First-principles data

compound & symmetry & system & method & result & measured \\
\hline
Mg2HgTe3 & Cc, no. 9 & - & HSEsol & static dielectric constant 9.8 & - \\
spinel manganese thiochromite & Fd-3m, no. 227 & - & DFT-r2SCAN & maximum atomic magnetic moment μ_max 4.15 Bohr magnetons; saturation magnetization 0.54 T; energy of the lowest non-ferromagnetic order relative to the ferromagnetic state -6 meV per magnetic atom & ordered moment = 4.7 μB (for Mn, at 4.2 K, by neutron diffraction), saturation moment per atom = 0.181 μB (spinel, 4.2 K, at 10 kOe) \\
BaH(OH) & Pnma, no. 62 & (111) face & DFT-r2SCAN & surface energy per unit area 0.41 J/m² & - \\
Er2CoGe2 & C2/m & - & DFT-r2SCAN & mean atomic volume 19.1 Å3/atom & - \\